Computed values

When the V_C^{0} defect (site 3 of 3) in tantalum niobium carbide (Ta4NbC5) (space group R-3m) (supercell of 40 atoms) is calculated with r2SCAN, the density of states within about 0.4 eV of the Fermi level is 0.324 states/eV per atom.
We ran PBE on an isolated sheet of hafnium sulfide (HfS2) and found that its ionization energy is 6.61 eV.
When Cs3KAg4O4 (space group Imm2) is calculated with PBEsol, the mean electron mass is 0.44 m_e.
We ran PBEsol on the (10-10) surface of YGaPb (space group P-62m) (19.9 Å film) and found that its work function is 3.51 eV.
We ran PBE on GaAlAsSb (space group R3m) and found that its lattice constant a is 4.246 Å, its lattice constant c is 20.76 Å, its density is 4.507 g/cm³, its mean distance to the nearest neighbour is 2.544 Å and its shortest distance between two atoms is 2.484 Å.
We ran PBE on Mg4SnGeSi2N8 (space group P1) and found that its mean distance from Sn to its 4 nearest neighbours is 2.063 Å.
When the Zr2O2STe(100) surface (space group P21) (film thickness 17.4 Å) is calculated with HSE06@PBE, the ionization energy is 5.77 eV.
When the α′-Ag3In(111) surface (film thickness 7.2 Å) is calculated with PBEsol, the mean distance to the nearest neighbour is 2.906 Å, the distance between the film's outermost nuclei is 5.132 Å and the shortest distance between two atoms is 2.897 Å.
We ran PBE+D3(BJ) on aluminum gallium chloride (AlGaCl6) (space group C2) and found that its static permittivity is 6.6.
We ran PBEsol on the Co-Ni-Al compound CoNiAl2 (space group P4/mmm) (remark: doubtful) and found that its largest spin moment on one atom is 0.425 μB.
When Ga3Te2Se (space group Cm) is calculated with PET-OMat-S+D3(BJ) (machine-learned potential), the shear modulus (Hill average) is 14.22 GPa and the Young's modulus (Hill average) is 35.41 GPa.
When the V_O^{0} defect in lithium gold oxide (LiAuO) (space group Cmme) (supercell of 24 atoms) is calculated with vdW-DF-cx, the calculated widest gap near the Fermi level is 1.496 eV and the calculated gap between filled and empty levels is 1.496 eV.
When PbGeCl4 (space group Pmn21) is calculated with revTPSS, the hole mass (harmonic mean over directions) is 2.314 m_e.
When an isolated sheet of BiAsSe2Te (space group R3m) (number of layers: 1) is calculated with HSE06@PBE (remark: doubtful), the electron affinity is 4.50 eV.
We ran PBE on As substituting for Si (site 5 of 5) in SnGeSi14 (space group P-42m) (1 in 28) and found that its substitution energy is 0.52 eV.
We ran PBE on a (10-10)-oriented surface of tungsten nitride (WN) (space group P63mc) (film thickness 5.1 Å) and found that its surface energy is 1.03 J/m2.
When the V_Sn^{0} defect in tin germanide (SnGe3) (space group P63mc) (supercell of 32 atoms) is calculated with PBE, the mean outward shift of the defect site's first shell of neighbours is -0.331 Å and the largest shift of a host atom is 0.513 Å.
We ran PBE on a (10-10)-oriented surface of tantalum tungsten nitride (Ta2WN3) (space group P-62m) (film thickness 8.9 Å) and found that its density of states within about 0.2 eV of the Fermi level is 0.442 states/eV per atom.
When the FeAsS(010) surface (space group P21/c) (film thickness 5.6 Å) is calculated with PBEsol (remark: doubtful), the ionization energy is 5.01 eV.
We ran SevenNet-0 (machine-learned potential) on the Hf-Ta-In compound Hf9Ta3In10 (space group C2/m) and found that its energy of formation is -0.06 eV/atom.
When the hexagonal diamond Sn(0001) surface (7.6 Å film with H-terminated surfaces) is calculated with r2SCAN, the distance between the film's outermost nuclei other than H is 4.647 Å and the shortest distance between two atoms other than H is 2.822 Å.
When the P_Te defect (site 4 of 4) in SnGe4SeTe4 (space group Cm) (1/12 substitution) is calculated with r2SCAN+rVV10, the calculated widest gap near the Fermi level is 0.465 eV and the calculated gap between filled and empty levels is 0.000 eV.
We ran HSE06@PBE on the (110) surface of GeSiO4 (space group C2221) (5.0 Å film) and found that its calculated smallest direct gap is 6.164 eV.
When the C_N defect (site 1 of 3) in hafnium zirconium nitride (HfZr4N5) (space group C2/m) (1/15 substitution) is calculated with PBE (remark: doubtful: it includes the strain energy of another functional's geometry), the substitution energy is 1.48 eV.
We ran r2SCAN+rVV10 on a neutral B vacancy (site 2 of 5) in GaB5N5P (space group P3m1) (48-atom cell) (remark: doubtful) and found that its density of states within about 0.4 eV of the Fermi level is 0.073 states/eV per atom.
We ran HSE06@PBE on the (110) surface of rock-salt YN (space group Fm-3m) (6.9 Å film) and found that its ionization energy is 3.52 eV.
When a (10-10)-oriented surface of chromium iron antimonide (CrFeSb2) (space group P-3m1) (film thickness 6.8 Å) is calculated with PET-OMat-S (machine-learned potential), the surface energy is 1.02 J/m2.
We ran PBE on a neutral B vacancy in BAs (space group I-4m2) (under -0.8% of biaxial strain in the (001) plane, 32-atom cell) (remark: doubtful: the moment doesn't fit the electron count, so bands are partly filled on this k-mesh) and found that its net spin moment of the cell is 1.37 μB and its largest spin moment on one atom is 0.097 μB.
In the lab, Si3N4 (P31c) shows an optical gap of 5.6 eV (powder, diffuse reflectance edge). We ran WC on α-Si3N4 and found that its calculated widest gap near the Fermi level is 4.465 eV and its calculated gap between filled and empty levels is 4.465 eV.
We ran PET-OMat-S (machine-learned potential) on CdZnSe2 (space group P-4m2) and found that its volume is 26.6 Å³/atom.
When the (001) surface of W2Mo (space group Fmmm) (13.5 Å film) is calculated with PBE, the mean distance to the nearest neighbour is 2.701 Å, the distance between the film's outermost nuclei is 11.07 Å and the shortest distance between two atoms is 2.675 Å.
We ran SevenNet-0 (machine-learned potential) on the Cu_Pt defect in Pt-Ga compound Pt2Ga3 (space group P-3m1) (1/12 substitution) and found that its substitution energy is 1.26 eV.